Calculated properties

formula & theory & average volume per atom [Å³ per atom] & observed \\
\hline
bcc barium metal & PET-OMAD-S (machine-learned potential) & 58 & volume = 62.50 Å³/atom (5 K, diffraction) \\